Calculated properties

Calculations on CsLi2VO4 [I-42m] with HSE06+BSE yield an Eb (lowest direct exciton) of 2.357 eV, a spectral position of the lowest-energy bright exciton of 3.507 eV and a real part of the complex refractive index at 589 nm with excitonic effects of 1.878.
Calculations on Hf1 Ni1 Si1 [P4/nmm] with HISS yield an elastic stiffness constant C33 of 346.7 GPa, an elastic stiffness constant C44 of 117.6 GPa, a Voigt-Reuss-Hill Poisson ratio ν_VRH of 0.262, an aggregate compressional wave velocity VP of 5.576 km/s, a transverse sound velocity vt of the polycrystalline aggregate of 3.168 km/s and a Debye temperature ΘD from the average sound velocity of 429.0 K.
With PBEsol, we obtain for Fe3CoNi2 [Pmmm] a volume of 10.8 Å3/atom.
Calculations on tetragonal barium molybdate with PBEsol yield a volume of 16.3 Å3/atom. Experimentally, it has a volume of 16.67 Å³/atom (298 K, diffraction).